Computed values

- Cr2Ir intermetallic [Cmcm, orthorhombic], ε_biax = +3% in the (001) plane: PBEsol volume 12.7 Å³ per atom
- CsMnC3N3 [Fm-3m, cubic], -2.25% uniaxial strain parallel to [111]: PET-OMat-S (machine-learned potential) volume 16.0 Å³ per atom
- α-SnO: r²SCAN+D3(BJ) volume 17.2 Å³ per atom; vs observed: volume 17.46 Å³/atom (diffraction)
- yttrium indium nitride Y6In2N [Fm-3m, cubic]: MACE-MPA-0 (machine-learned potential) volume 25.7 Å³ per atom
- calcium lithium arsenide CaLiAs [P-6m2, hexagonal]: LDA volume 20.2 Å³ per atom
- Y3Sc3RhPbSi [P-6, hexagonal]: vdW-DF3-opt2 volume 23.4 Å³ per atom
- Mo3GeSi5 [I4mm], +2% biaxial strain in the (110) plane: PET-OMAD-S (machine-learned potential) volume 14.0 Å³ per atom
- CoGe [F-43m]: r2SCAN volume 17.7 Å³ per atom
- Ti2Ag5 intermetallic [I4/mmm, tetragonal], +1.5% uniaxial strain parallel to [100]: r2SCAN volume 17.3 Å³ per atom
- YAgCuSn intermetallic [F-43m, cubic]: PBEsol volume 19.1 Å³ per atom
- magnesium nickel arsenide MgNi6As4 [P-6m2, hexagonal]: PET-OMat-S (machine-learned potential) volume 13.7 Å³ per atom
- barium europium titanium oxide Ba3EuTi4O10 [I4/mmm, tetragonal]: r2SCAN volume 14.1 Å³ per atom